We ran PBE+D3(BJ) on VWN2Se2 [P4/mmm] (-3% biaxial strain in the (001) plane) and found that its net magnetization is 0.05 Bohr magnetons per atom.
When TiPdSi4 [#38] is calculated with PBEsol, the average volume per atom is 14.2 Å³/atom.
When Pb3Au2O5F2 [#139] is calculated with r2SCAN, the electronic DOS in a window of about ±0.4 eV centered on the Fermi energy is 0.133 states/eV per atom.
We ran PBEsol on ordered LiGa0.5Al0.5O2 [#7] and found that its average volume per atom is 10.5 Å³/atom.
When fcc Ir is calculated with PBE, the C44 is 268.3 GPa, the Poisson's ratio ν_H in the Hill approximation is 0.234, the longitudinal sound speed in the polycrystalline material is 5.489 km/s, the polycrystalline transverse sound velocity is 3.234 km/s and the Debye temperature from elastic constants is 438.6 K. Measurements on it find a C44 of 256 GPa (single crystal, 300 K), a Poisson's ratio of 0.26 (fcc, 298 K, annealed), a longitudinal speed of sound of 5.38 km/s (298 K), a transverse speed of sound of 3042 m/s (polycrystal, 293 K) and a Debye temperature of 420 K (calorimetric, fit of specific heat).
We ran PBE on ScNbMo2Fe2 [#44] (uniaxial strain ∥ [010]: -0.5%) and found that its calculated band gap is 0.00 eV.
We ran AM05 on eta2-AlCu [#12] (ε_biax = -1.2% in the (100) plane) and found that its calculated band gap is 0.00 eV. Measurements on unstrained AlCu (C2/m) find a band gap of 0 eV (metallic, no gap).
We ran rev-vdW-DF2 on rock salt CdTe and found that its bulk elastic modulus is 48 GPa. Experiment gives it a bulk modulus of 68.7 GPa (6-coordinate, high-pressure phase).
We ran PBE+D3 on LiHAs2O6 [#155] and found that its calculated minimum vertical band gap is 0.445 eV.
We ran PET-OMat-S (machine-learned potential) on MoCoNi [#156] and found that its Voigt–Reuss–Hill shear modulus is 51.56 GPa, its Young's modulus E in the Hill approximation is 142.1 GPa, its C11 is 276.0 GPa, its C12 is 200.0 GPa, its C13 is 102.9 GPa and its C33 is 381.6 GPa.
We ran PBEsol on TiWAl6 [#123] (remark: doubtful: it includes the strain energy of another functional's geometry) and found that its heat of formation is -0.28 eV atom⁻¹.
We ran PET-OMAD-S+D3(BJ) (machine-learned potential) on ordered Sn0.2Si0.8C [#160] and found that its Voigt–Reuss–Hill shear modulus is 144.4 GPa, its Young's modulus E in the Hill approximation is 348.6 GPa, its C11 is 410.0 GPa, its C12 is 109.4 GPa, its C13 is 63.06 GPa and its C33 is 495.0 GPa.
When ordered Hf0.25Zr0.5Ti0.25O2 [#82] (uniaxial strain ∥ [001]: +1%) is calculated with PBEsol, the directionally averaged hole effective mass (harmonic mean) is 1.568 m_0, the strain energy is 0.824 meV atom⁻¹ and the applied uniaxial stress (σ > 0 for tension) is 2.761 GPa.
We ran r2SCAN on SrRuO3 [#62] (ε_biax = -2.4% in the (100) plane) and found that its a is 5.713 angstrom, its cell length b is 7.662 angstrom, its cell length c is 5.434 angstrom, its crystallographic density D_x is 6.610 g/cc, its average nearest-neighbor distance is 2.069 angstrom and its shortest Ru nearest-neighbour distance is 1.933 angstrom. Experimentally, SrRuO3 (Pnma) has a = 5.535, b = 7.85, c = 5.571 Å (powder X-ray diffraction, on the paper's own axes). Experimentally, unstrained SrRuO3 (orthorhombic, Pnma) has a density of 6.484 g/cm³.
We ran r2SCAN+D3(BJ) on TaWS2Te2 [#8] (uniaxial strain ∥ [010]: +1%) and found that its electronic DOS in a window of about ±0.2 eV centered on the Fermi energy is 0.549 states/eV per atom, its strain energy is 1.008 meV atom⁻¹ and its applied uniaxial stress (σ > 0 for tension) is 1.594 GPa.
We ran r2SCAN+rVV10 on an atomically thin sheet of CrPS4 and found that its VBM depth below vacuum is 6.09 eV.